## Ba2BiSbO4Cl2 (Amm2)
PBEsol results
electron effective mass m*: 0.74 m₀

## B1 PbS, (001) surface plane, 8.9 Å thick
PBEsol results
E_vac − E_VBM: 4.42 eV
measured: PbS (Fm-3m): ionisation energy = 5 eV (photoemission threshold)

## PbAu₂Ca₂ (P4/mbm, tetragonal), (100) surface plane, 7.9 Å thick
LDA results
remark: doubtful
average DOS within approximately ±0.2 eV of the Fermi level: 0.556 states/eV per atom

## ZnCdO₂ (P3m1, trigonal), (112̄0) surface plane, 5.2 Å thick
PBE results
average nearest-neighbor distance: 1.978 Å
slab thickness d between the centres of the outermost atoms: 3.647 Å
min. internuclear distance: 1.879 Å

## AlGa₂SbAs₂ (I4̄m2, tetragonal)
SevenNet-l3i5 (machine-learned potential) results
formation energy: -0.31 eV atom⁻¹

## hexagonal YH₃O₃ (P6₃/m, hexagonal)
LDA results
formation energy: -2.27 eV atom⁻¹
measured: formation enthalpy = -339.5 kcal/mol (298 K)

## MgBC (P6̄m2, hexagonal), (112̄0) surface plane, 5.7 Å thick
PBEsol results
work function Φ: 3.37 eV

## 1T-HfSe2 (P-3m1), sheet, 2 layers
HSE06@PBE results
E_vac − E_VBM: 5.90 eV

## Ge-I, (001) surface plane, 21.3 Å thick hydrogen-passivated film
PBEsol results
centre-to-centre vertical distance between the film's highest and lowest atoms other than hydrogen: 19.79 Å
smallest separation between two non-hydrogen atoms: 2.442 Å

## ZnBe₃O₄ (Amm2, orthorhombic)
PBE0@PBE results
theoretical maximum bandgap in the neighbourhood of the Fermi energy: 6.233 eV
theoretical HOMO-LUMO gap: 6.233 eV

## zinc-blende GaSb, neutral Sb-site vacancy, 32 atoms per supercell
PBEsol results
average displacement of first-nearest-neighbor atoms away from the defect site: -0.352 Å
maximum displacement of a host atom from its unrelaxed position: 0.352 Å

## SnTiS₄ (Imma, orthorhombic), (110) surface plane, 7.5 Å thick
LDA results
CBM depth below vacuum: 5.75 eV

## rutile VO2 (P42/mnm), (001) surface, 7.0 Å film
PBE results
work function Φ: 4.52 eV
measured: VO2 (P21/c): work function = 4.81 eV

## Ge3Si2 (P1)
PBEsol results
cell parameter a: 3.944 Å
length of lattice vector b: 5.579 Å
c: 10.44 Å

## tetragonal PbTiO3 (P4mm), neutral O vacancy (next to 1 Ti), 30-atom cell, from the pure elements
MACE-MPA-0+D3(BJ) (machine-learned potential) results
E_form: 5.18 eV

## Hf₃Se₅Te (R3, rhombohedral), two-dimensional structure, 2L
PBE+D3(BJ) results
remark: doubtful
CBM depth below vacuum: 4.94 eV

## HfTiN2 (P4/mmm), (110) surface, 4.3 Å film
r2SCAN results
average DOS within approximately ±0.2 eV of the Fermi level: 0.494 states/eV per atom

## PtCu (P4mm), (110) surface, 7.7 Å film
LDA results
average DOS within approximately ±0.2 eV of the Fermi level: 0.771 states/eV per atom

## InGaMgO4 (R3m)
LDA results
theoretical maximum bandgap in the neighbourhood of the Fermi energy: 1.811 eV
theoretical HOMO-LUMO gap: 1.811 eV

## Zr₂ScC₃ (I4/mmm, tetragonal)
PBE results
average DOS within approximately ±0.2 eV of the Fermi level: 0.340 states/eV per atom

## 1T-LiTiS2 (P-3m1), (10-10) surface, 14.7 Å film
r2SCAN results
remark: doubtful: it includes the strain energy of another functional's geometry
surface energy per unit area: 0.68 J m⁻²

## Li₁₀PNCl₄ (Pm, monoclinic)
PBE results
calculated density: 1.637 g/cm3
average nearest-neighbor distance: 2.263 Å
cell parameter a: 6.923 Å
length of lattice vector b: 3.918 Å
c: 9.597 Å
β (conventional cell): 93.22 degrees

## ilmenite-type ZnTiO3 (R-3), (0001) surface, 18.8 Å film
PBE results
average nearest-neighbor distance: 1.909 Å
slab thickness d between the centres of the outermost atoms: 16.83 Å
min. internuclear distance: 1.865 Å

## Zn3SeTe2 (P3m1), (11-20) surface, 8.5 Å film
PBE results
surface energy per unit area: 0.22 J m⁻²

## CoRh (R3̄m, rhombohedral), (101̄0) surface plane, 5.3 Å thick
PBE results
magnetic moment per atom: 1.36 μB per atom

## SrZn2N2 (P-3m1), (11-20) surface, 7.1 Å film
HSE06@PBE results
E_vac − E_VBM: 4.24 eV

## AlGaSc₂N₄ (Cm, monoclinic)
LDA results
formation energy: -1.62 eV atom⁻¹

## Au, (111) film, about 7 Å thick, with Cu for the outermost Au
r2SCAN results
work function Φ: 4.65 eV

## Ag₃Ni₂ (C2/m, monoclinic)
revPBE results
largest atomic spin magnetic moment: 0.243 μ_B

## TiZrO₄ (Pmn2₁, orthorhombic), (100) surface plane, 3.9 Å thick
PBEsol results
theoretical E_gap: 4.25 eV
measured: bulk TiZrO4 (alloy, Pbcn): band gap = 3.65 eV (diffuse reflectance at room temperature)

## ZnMgTe₂ (P3m1, trigonal), neutral Zn-site vacancy (site 2 of 2), 32 atoms per supercell
r²SCAN+rVV10 results
remark: doubtful
cell spin magnetic moment: 0.116 μ_B
largest atomic spin magnetic moment: 0.026 μ_B

## Pt2Si (P31m), Ag substituting for Pt (11-fold site), 1 in 18
r2SCAN results
average DOS within approximately ±0.4 eV of the Fermi level: 0.129 states/eV per atom